Calculations on a (11-20)-oriented surface of CaFCl (space group P6_3/mmc, #194) (film thickness 3.9 Å) with r²SCAN+rVV10 yield an electron affinity of 2.21 eV.

With r²SCAN+rVV10, we obtain for Sn7C (space group P-43m, #215) a theoretical band gap of 0.00 eV.

With r²SCAN+D3(BJ), we obtain for an atomically thin sheet of WMo2S6 (space group Cm, #8) (2 monolayers) a cleavage energy of 0.47 J/m2.

Calculations on AuCu3-type lanthanum tristannide with DFT (PBEsol) yield an energy of formation of -0.65 eV/atom. Measurements on it find a formation enthalpy of -242.8 kJ/mol (powder, direct calorimetry).

With DFT (PBE), we obtain for a molybdenum-on-vanadium substitution in zinc metavanadate (space group C2, #5) (sublattice concentration 1/8) a substitution energy of 1.81 eV.

Calculations on a (111)-oriented surface of frankdicksonite (barium fluoride) (film thickness 10.9 Å) with WC yield a surface energy of 0.37 J/m2. As measured, it has a surface energy of 0.28 J/m² (single crystal, (111) face, low temperature, cleavage).

Calculations on a (001)-oriented surface of WMo2 (space group Fmmm, #69) (film thickness 13.3 Å) with DFT (PBEsol) yield a mean distance to the nearest neighbour of 2.664 Å, a distance between the film's outermost nuclei of 10.91 Å and a shortest distance between two atoms of 2.641 Å.

Calculations on scandium aluminate (space group R3c, #161) with r²SCAN+D3(BJ) yield a mean electron mass of 3.15 m_e.

With DFT (r2SCAN), we obtain for an oxygen-on-nitrogen substitution (site 1 of 3) in Hf3CN2 (space group P2/m, #10) (x_O = 25%) a density of states within about 0.4 eV of the Fermi level of 0.267 states/eV per atom.

With DFT (PBEsol), we obtain for a (11-20)-oriented surface of WSiC2 (space group P3m1, #156) (film thickness 4.6 Å) an electron affinity of 4.69 eV.

With DFT (PBEsol), we obtain for a phosphorus-on-carbon substitution in Si2CGe (space group P6_3mc, #186) (sublattice concentration 1/8) a density of states within about 0.4 eV of the Fermi level of 0.196 states/eV per atom.

Calculations on a sheet of WSeTe (space group P63mc) (1 layer) with rev-vdW-DF2 yield a hole mass (harmonic mean over directions) of 0.551 m_e.

Calculations on TiCuAl (space group P3m1, #156) with PET-OMAD-S (machine-learned potential) yield an elastic constant C44 of 36.21 GPa and a Poisson's ratio (Hill average) of 0.365.

With PET-OMat-S+D3(BJ) (machine-learned potential), we obtain for ScAlN2 (space group Pmmn) an energy of formation of -1.70 eV/atom.

With r²SCAN+D3(BJ)-ATM, we obtain for an atomically thin sheet of Hf2ZrSe6 (space group P-31m, #162) (1-layer-thick film) a cleavage energy of 0.27 J/m2.

With DFT (r2SCAN), we obtain for BiAuO3 (space group Ama2, #40) a theoretical widest gap near the Fermi level of 1.028 eV and a theoretical gap between filled and empty levels of 1.028 eV.

With hybrid DFT (HSE06), we obtain for a titanium-on-tantalum substitution in tantalum pentoxide (space group Cmmm, #65) (sublattice concentration 1/8) a theoretical widest gap near the Fermi level of 3.257 eV and a theoretical gap between filled and empty levels of 0.000 eV. Measurements on undoped Ta2O5 (phase not stated) find a band gap of 4.0 eV (approximate).

Calculations on Sb2SeTe2 (space group P1, #1) with r²SCAN+rVV10 yield a theoretical gap between filled and empty levels of 0.192 eV.

With DFT (r2SCAN), we obtain for SrRu2As2 (space group I4/mmm, #139) (remark: doubtful: it includes the strain energy of another functional's geometry) an energy of formation of -0.77 eV/atom.

Calculations on the neutral indium vacancy in InAlPAs (space group R3m, #160) (28-atom cell, chemical potentials of the pure elements) with DFT (PBE) yield a defect formation energy of 2.67 eV.

Calculations on a (001)-oriented surface of HZO (space group P2_1/c, #14) (film thickness 5.4 Å) with HSE06@PBE yield a theoretical band gap of 5.23 eV.

With DFT (PBEsol), we obtain for a (110)-oriented surface of HP3-silicon disulfide (film thickness 7.8 Å) an electron affinity of 4.43 eV.

With DFT (r2SCAN), we obtain for a tungsten-on-molybdenum substitution (site 1 of 2) in TaNbMo2P4 (space group Amm2, #38) (sublattice concentration 1/6) a lattice constant a of 3.277 Å, a lattice constant b of 6.490 Å, a lattice constant c of 11.39 Å, a mean distance from the doped site to its 6 nearest neighbours of 2.476 Å and a change in volume per atom of -0.019 %.

With hybrid DFT (HSE06), we obtain for an antimony-on-selenium substitution (site 1 of 2) in InGa3Se2S2 (space group P3m1, #156) (sublattice concentration 1/8) a theoretical widest gap near the Fermi level of 0.885 eV and a theoretical gap between filled and empty levels of 0.000 eV.

With PBE+D3(BJ), we obtain for Bi2S2BrCl (space group Pmn2_1, #31) a volume of 26.0 Å³/atom.

Calculations on a chlorine-on-sulfur substitution in molybdenite (molybdenum disulfide) (space group P6_3/mmc, #194) (biaxial ε_∥ = +3.6% on (0001), doping level 1/16) with DFT (PBE) (remark: doubtful: it includes the strain energy of another functional's geometry) yield a substitution energy of 1.09 eV.

Calculations on an atomically thin sheet of 1T'-molybdenum ditelluride (2 monolayers) with DFT (LDA) yield a work function of 4.67 eV. In the lab, MoTe2 (1T' (monoclinic), P21/m) shows a work function of 4.5 eV (film, UPS).

Calculations on the (010) surface of InGa2P3 (space group Imm2) (11.8 Å film) with DFT (r2SCAN) yield an ionization energy of 5.55 eV.

Calculations on a (110)-oriented surface of dinickel silicide (space group Fm-3m, #225) (film thickness 16.9 Å) with DFT (r2SCAN) (remark: doubtful: it includes the strain energy of another functional's geometry) yield a surface energy of 1.72 J/m2.

Calculations on a nitrogen-on-carbon substitution in GeSi4C (space group Cm, #8) (sublattice concentration 1/6) with GFN1-xTB (tight binding) yield a density of states within about 0.4 eV of the Fermi level of 0.132 states/eV per atom.

Calculations on a neutral Ti vacancy in ZrTiN2 (space group R-3m) (28-atom cell, from the pure elements) with DFT (r2SCAN) yield a defect formation energy of 2.79 eV.

With DFT (PBE), we obtain for the (110) surface of Mg4ZnO5 (space group I4/m) (14.2 Å film) an ionization energy of 4.74 eV.